Calculated properties

At the r²SCAN level, MnCuPt₆ [I4/mmm] shows a net magnetic moment μ of 0.00 μB per atom.
At the GGA-PBEsol level, Mo4Fe [I4/m] shows a net magnetic moment μ of 0.47 μB per atom.
At the HISS level, Sn2MnSe3S3 [Cm] (+1.5% biaxial strain in the (001) plane) shows a net magnetic moment μ of 0.33 μB per atom.
At the r²SCAN level, FeMn₃Ni₃ [R3m] (at the lattice parameters of FePt₃Ni₃) shows a net magnetic moment μ of 2.24 μB per atom.
At the TASK level, elpasolite Cs₂KTbCl₆ shows a net magnetic moment μ of 0.60 μB per atom.
According to PBEsol0, Ni₂V₂O₇ [C2/c] (remark: not the ground state) has a net magnetic moment μ of 0.36 μB per atom.
According to r²SCAN, Fe₇Ga₃ [C2/m] has a net magnetic moment μ of 1.74 μB per atom.
According to GGA-PBEsol, FeTi₂S₄ [Fd3̄m] (at a pressure of 2 GPa) has a net magnetic moment μ of 0.00 μB per atom.
At the BEEF-vdW level, VCrPt₆ [P4/mmm] (+1.5% equibiaxial strain in (001), other strain components zero) shows a net magnetic moment μ of 0.50 μB per atom.
At the HSE level, MnNi₆ [C2/m] shows a net magnetic moment μ of 1.26 μB per atom.
According to GGA-PBEsol, HfNbMn2 [P4/mmm] has a net magnetic moment μ of 0.09 μB per atom.
At the PBEsol+SOC level, Fe₂MnNi [Fm3̄m] shows a net magnetic moment μ of 2.04 μB per atom.
At the GGA-PBEsol level, MnFe₃Co₃Pt [Pmm2] shows a net magnetic moment μ of 1.94 μB per atom.
According to r²SCAN, Co2Cu [P2/m] has a net magnetic moment μ of 1.22 μB per atom.
At the BEEF-vdW level, Fe₃Pd₃Mn₂ [Pmmm] (remark: not the ground state) shows a net magnetic moment μ of 2.07 μB per atom.
As measured, GdTiO3 (Pnma) has a saturation moment per atom of 1.16 μB (at high field, magnetization). According to GGA-PBEsol, GdTiO₃ [P6₃/mmc] has a net magnetic moment μ of 1.36 μB per atom.
According to rev-vdW-DF2, Hf₃Co₄Al [R3̄m] has a net magnetic moment μ of 0.35 μB per atom.
At the LAK level, BaMnSb₂ [P4/nmm] shows a net magnetic moment μ of 0.00 μB per atom.
In the lab, UAsTe (I4/mmm) shows a saturation moment per atom of 0.43 μB (magnetization). According to HSE03, UAsTe [I4/mmm] has a net magnetic moment μ of 0.72 μB per atom.
At the vdW-DF2 level, Ta₇Co [I4/mmm] shows a net magnetic moment μ of 0.05 μB per atom.
At the r²SCAN level, FeO [P6₃/mmc] (moments aligned ↑↑↓) shows a net magnetic moment μ of 0.65 μB per atom.
At the PBEsol+SOC level, CrGa [Pm3̄m] shows a net magnetic moment μ of 0.00 μB per atom.
At the r²SCAN level, Co₄Cu₅Ni [P2/m] shows a net magnetic moment μ of 0.79 μB per atom.
According to HSE, Na₂CoSe₂ [Ibam] (moments aligned ↑↑↓) has a net magnetic moment μ of 0.20 μB per atom.